First-principles data

formula, symmetry, system, method, remark, result, measured
ordered TaW₀.₅Mo₀.₅, "Fm3̄m, #225", "neutral missing W atom, 32 atoms per supercell", r2SCAN, -, electronic DOS in a window of about ±0.4 eV centered on the Fermi energy 0.763 states/eV per atom, -
Nb9Mo7, Pm-3m, "Hf substituting for Nb (next to 7 Mo and 1 Nb), 1 in 18", r²SCAN+SOC, doubtful: it includes the strain energy of another functional's geometry, energy of substitution 0.35 eV, -
KLiMnCl₆(112̄0) surface, "P312, #149", film thickness 12.5 Å, r2SCAN, doubtful: the cell's symmetry or starting geometry may have kept it from a lower structure, largest local spin magnetic moment μ_spin 3.015 μB, -
Pt5Cu6Zn, Immm, "(001) surface, 5.7 Å film", r2SCAN, -, E_surf 1.92 J m-2, -
ZrCo₂Al(110) surface, "Fm3̄m, #225", film thickness 6.4 Å, PBEsol, -, largest local spin magnetic moment μ_spin 0.000 μB, -
MgSnAt4, -, sheet, HSE06, -, computed widest band gap in the vicinity of the Fermi level 2.389 eV; computed HOMO-LUMO energy gap ΔE_HL 2.389 eV, -
ZrNbGa(100) surface, "P4/nmm, #129", film thickness 3.8 Å, HSE06, -, computed electronic band gap 0.00 eV, -
Rh₅Ge₃, -, "(100) thin film, with a thickness of about 14 Å", PBEsol, -, computed electronic band gap 0.00 eV, -
Ti₄NbGa₃(100) surface, "I4/mcm, #140", film thickness 10.1 Å, r²SCAN+D3(BJ)-ATM, -, work function φ 4.12 eV, -
Cu₃Ge (copper germanide), "P6₃/mmc, #194", "neutral missing Ge atom, 24 atoms per supercell", optPBE-vdW, -, electronic DOS in a window of about ±0.4 eV centered on the Fermi energy 0.294 states/eV per atom, -
Sc2ZrO, P63/mmc, "(11-20) surface, 7.9 Å film", LDA, doubtful: it includes the strain energy of another functional's geometry, E_surf 1.70 J m-2, -
Cu₅Sn, "Cmmm, #65", -, r²SCAN+SOC, -, computed electronic band gap 0.00 eV, "Cu5Sn (phase not stated): band gap 0 eV (metallic, no gap)"
YSc₃C₂S₂, "P3m1, #156", "neutral missing C atom (next to 3 Sc and 3 Y), 32-atom cell, chemical potentials of the pure elements", r2SCAN, -, energy of formation 1.77 eV, -
MnC₂O₆, "R3̄, #148", "ultrathin sheet, thickness of 4 layers", rVV10, -, effective mass of electrons 1.16 mₑ, -
Sr3CaO4, Cmmm, "S substituting for O (next to 2 Ca and 4 Sr), 1 in 16", HSE06, -, "lattice parameter a 7.253 Å; b 10.30 Å; unit-cell edge length c 3.619 Å; doped-site bond distance d_avg, averaged over the 6 nearest neighbours 2.740 Å; relative variation of the volume per atom 3.767 %", -
BaO₆Cl₂(010) surface, "Fdd2, #43", film thickness 13.3 Å, r²SCAN+rVV10, -, CBM depth below vacuum 1.51 eV, -
Au₆CuAl₂, "Fmmm, #69", -, SOGGA, -, electronic DOS in a window of about ±0.4 eV centered on the Fermi energy 0.304 states/eV per atom, -
LiNi₂Si(110) surface, "Fm3̄m, #225", film thickness 9.7 Å, HSE06, -, work function φ 3.94 eV, -
Rh2O3(II)-type ferric oxide, "Pbcn, #60", "Si-for-O substitution (site 1 of 2), 1/24 substitution", r2SCAN, -, computed HOMO-LUMO energy gap ΔE_HL 0.000 eV, -
MgZn3Se3Te, R3m, "(11-20) surface, 6.2 Å film", r2SCAN, -, E_surf 0.42 J m-2, -
YSeO₃F(010) surface, "P2₁/m, #11", film thickness 7.0 Å, rev-vdW-DF2, -, computed lowest direct bandgap 4.380 eV, -
MnP-type platinum monogermanide(110) surface, -, film thickness 4.7 Å, r2SCAN, -, computed electronic band gap 0.00 eV, "bulk PtGe (Pnma): band gap 0 eV (a metal, no gap)"
soluble anhydrite (calcium sulfate), "P6₄22, #181", "neutral missing S atom, 54 atoms per supercell", HSE06, -, computed widest band gap in the vicinity of the Fermi level 2.771 eV; computed HOMO-LUMO energy gap ΔE_HL 2.771 eV; net spin magnetic moment per cell 2 μB; largest local spin magnetic moment μ_spin 0.391 μB, -
ZrSn4S7Se3, P3m1, "I substituting for Se (site 1 of 3), 1 in 9", r²SCAN+D3(BJ), doubtful, energy of substitution 0.39 eV, -